Computed values

Crystal	Space group	Case	measured	Method	Remark	Result
orthorhombic Hf3NiAu2Al2Sn	Imm2	-	-	PBEsol	-	cell volume per atom 19.6 A^3/atom
orthorhombic Al5Si4C4N5	Cmc21	-	-	r²SCAN+rVV10	-	net magnetic moment μ 0.00 μB/atom
trigonal Ta7N9	P321	(10-11) slab	-	r2SCAN	-	work function φ 3.53 eV
mullite-type Bi2Al4O9	-	-	density 6.12 g/cm³	HSE06	-	computed smallest valence-to-conduction band separation at the same k-point 4.19 eV; computed band gap with SOC 4.02 eV; crystallographic density D_x 6.21 g/cc; E_hull (compound itself excluded from the hull) -27 meV per atom
CuAu2Zn2Ga	P-3m1	-	-	r2SCAN	-	net magnetic moment μ 0.00 μB/atom
orthorhombic MgIrSn	Fddd	-	-	r2SCAN	-	crystallographic density D_x 9.77 g/cc; cohesive energy per atom 4.39 eV atom⁻¹; density of states at the Fermi energy 0.292 per eV per atom
Hf12O23	P1	no spin	-	r2SCAN	-	E_f -3.72 eV atom⁻¹
Nb4Al4Si2C9	P-3m1	-	-	PBEsol	-	computed energy gap 0.00 eV
hexagonal KBaPdTaO6	P63mc	-	-	r²SCAN+rVV10	-	crystallographic density D_x 7.05 g/cc; E_hull (compound itself excluded from the hull) -6 meV per atom; cohesive energy per atom 5.66 eV atom⁻¹
trigonal Hf3Co4Sb3	P3m1	-	-	r2SCAN	the magnetic order is undecided	net magnetic moment μ 0.30 μB/atom
hexagonal Co3ZnSn2	P-6m2	-	-	r2SCAN	-	crystallographic density D_x 8.15 g/cc; cohesive energy per atom 3.65 eV atom⁻¹; density of states at the Fermi energy 0.43 per eV per atom
trigonal NaLaSi2Te2O12	P312	(0001) slab	-	band alignment in G0W0 (on r²SCAN's bands)	-	ionisation energy of the most stable surface (G₀W₀) 8.12 eV; EA (G0W0, most stable surface) 1.63 eV
monoclinic BaYAgSeS2	P21/m	-	-	r2SCAN	-	shear modulus G 27 GPa; Young's modulus 68 GPa
cubic AgSbO3	Fd-3m	-	band gap 2.3 eV (powder, spectroscopic ellipsometry)	HSE06	-	computed smallest valence-to-conduction band separation at the same k-point 2.08 eV
fluorite-type PtGa2	Fm-3m	-	-	r2SCAN	-	crystallographic density D_x 10.63 g/cc; E_hull (compound itself excluded from the hull) -44 meV per atom; cohesive energy per atom 4.42 eV atom⁻¹; density of states at the Fermi energy 0.36 per eV per atom
monoclinic Ag11Be2Al11Te24	C2	-	-	HSEsol	-	cell volume per atom 29.1 A^3/atom
monoclinic CoGe	C2/m	(510) slab, spin-paired calculation	-	RPBE	-	work function φ 4.55 eV
rhombohedral K2Ra2BaO4	R-3m	-	-	r2SCAN	-	bulk modulus 45 GPa
RbCu2I3	Pnma	-	-	r²SCAN+rVV10	-	shear modulus G 8 GPa; Young's modulus 22 GPa
tetragonal TiNiPd	P4/nmm	(001) slab, spin-paired calculation	-	r2SCAN	-	surface energy γ 1.54 J m⁻²
famatinite Ga0.75Al0.25As	-	-	-	r2SCAN	-	crystallographic density D_x 4.88 g/cc; E_hull (compound itself excluded from the hull) 3 meV per atom; cohesive energy per atom 3.44 eV atom⁻¹
triclinic Sc17RuTaMo2O36	P1	-	-	r2SCAN	-	E_f -3.42 eV atom⁻¹
tetragonal Sr5Pb3F	I4/mcm	-	-	r2SCAN	-	crystallographic density D_x 5.89 g/cc; E_hull (compound itself excluded from the hull) -9 meV per atom; cohesive energy per atom 3.35 eV atom⁻¹; density of states at the Fermi energy 0.45 per eV per atom
trigonal CdTe3	P-3m1	(11-22) slab	-	r²SCAN+D4	perhaps lowered by a distortion	surface energy γ 0.07 J m⁻²